Calculated properties

BaZnGa3 intermetallic (I-4m2) by r2SCAN-L → calculated bandgap energy 0.00 eV
Ta (Im-3m) by HSE06 → calculated bandgap energy 0.00 eV [experiment: band gap 0 eV (a metal, no gap)]
Ga3Al2N4P (R3m), +0.5% biaxial strain in the (10-10) plane by r2SCAN+D3(BJ) → calculated bandgap energy 0.00 eV
Sr2GeO4 (Ama2), -2% biaxial strain in the (010) plane by r2SCAN0 → calculated bandgap energy 6.00 eV
LaAu2ZnGa intermetallic (F222) by HSE06 → calculated bandgap energy 0.00 eV
MgAg2TiS4 (magnesium silver titanium sulfide) (I-42m) by B3PW91 → calculated bandgap energy 2.53 eV
1T-TiTe2 (P-3m1) by r2SCAN+rVV10 → calculated bandgap energy 0.00 eV [experiment: band gap 0 eV (metallic, no gap)]
Pb3HgTe4 (lead mercury telluride) (R3m), at the lattice parameters of Cd3HgTe4 by r2SCAN → calculated bandgap energy 0.00 eV